Calculated properties

Task: estimate the DFT (r2SCAN) result for Pt2Ni (Immm, #71) (spins alternating (110) planes).
Answer: cell volume per atom 14 Å³/atom

Task: estimate the r2SCAN0 result for MgHg3Te4 (P-43m).
Answer: cell volume per atom 34 Å³/atom

Task: estimate the DFT (r2SCAN) result for Ta3Co5 (Cmmm) (-2.4% uniaxial strain along [010]).
Answer: cell volume per atom 13 Å³/atom

Q: What does TM give for Lu4Ge3 (I-43d) (at 1.5 GPa)?
A: The cell volume per atom is 21 Å³/atom.

Q: What does BEEF-vdW give for Ga2AlNP2 (P3m1, #156)?
A: The cell volume per atom is 18 Å³/atom.

Q: What does SevenNet-l3i5 (machine-learned potential) give for FePt6Ni (P4/mmm, #123) (-2% biaxial strain in the (001) plane)?
A: The cell volume per atom is 14 Å³/atom.

Task: estimate the hybrid DFT (HSE06) result for Zr3CuN (Cmcm, #63).
Answer: cell volume per atom 17 Å³/atom

Task: estimate the hybrid DFT (HSE06) result for Na3Ag3As2 (R-3m, #166).
Answer: cell volume per atom 24 Å³/atom

Q: What does BEEF-vdW give for Rh3Co2 (Cmmm, #65)?
A: The cell volume per atom is 13 Å³/atom.

Q: What does DFT (LDA) give for Co2FePd (P4/nmm)?
A: The cell volume per atom is 11 Å³/atom.

Q: What does DFT-PBEsol give for zinc sulphide (ZnS) (P3m1, #156) (-2% biaxial strain in the (10-10) plane)?
A: The cell volume per atom is 19 Å³/atom.
As measured, unstrained ZnS (4-layer polytype, P63mc) has a volume of 19.81 Å³/atom (diffraction).

Task: estimate the r2SCAN+rVV10 result for Sn5S2Se4Te4 (P3m1).
Answer: cell volume per atom 28 Å³/atom

Task: estimate the rev-vdW-DF2 result for bulk Janus 3R-MoSSe.
Answer: cell volume per atom 19 Å³/atom

Q: What does PET-OMAD-S (machine-learned potential) give for Cd4SiGe3N8 (P-4, #81)?
A: The cell volume per atom is 13 Å³/atom.

Q: What does AM05 give for Cu6GeO8 (Fm-3m, #225) (at 6 GPa)?
A: The cell volume per atom is 12 Å³/atom.

Task: estimate the r2SCAN+D4 result for C4H10N12O8 (C2/c, #15).
Answer: cell volume per atom 10 Å³/atom
Experiment gives it a volume of 10.27 Å³/atom (296 K, diffraction).

Q: What does PET-OMat-S (machine-learned potential) give for Hf5Fe4Cu (P4/mmm, #123)?
A: The cell volume per atom is 16 Å³/atom.

Q: What does DFT (r2SCAN) give for SrCaIrAuIn4 (P1, #1) (+2% biaxial strain in the (001) plane)?
A: The cell volume per atom is 24 Å³/atom.

Q: What does PET-OMat-S+D3(BJ) (machine-learned potential) give for hexagonal zinc telluride (P6_3mc, #186)?
A: The cell volume per atom is 28 Å³/atom.
Experimentally, it has a volume of 27.59 Å³/atom (diffraction).

Task: estimate the r2SCAN+D3(BJ) result for C4H12I4N2 (P-1, #2) (at 3 GPa).
Answer: cell volume per atom 12 Å³/atom
When C4H12I4N2 (P-1) at ambient pressure is measured, the volume is 14.31 Å³/atom (85 K, diffraction).

Q: What does DFT (r2SCAN) give for H-type La2Si2O7 (P-1) (+1.5% uniaxial strain along [010])?
A: The cell volume per atom is 13 Å³/atom.
In experiments on unstrained La2Si2O7 (P-1), the volume is 13.17 Å³/atom (diffraction).

Task: estimate the GFN1-xTB (tight binding) result for Ru7Pt (Fmm2, #42) (-1% uniaxial strain along [010]).
Answer: cell volume per atom 14 Å³/atom

Q: What does r2SCAN+SOC give for Sn2GePb5 (Imm2, #44)?
A: The cell volume per atom is 38 Å³/atom.

Task: estimate the GFN1-xTB (tight binding) result for Pb3CdSeTe3 (Cm, #8) (+1% biaxial strain in the (001) plane).
Answer: cell volume per atom 29 Å³/atom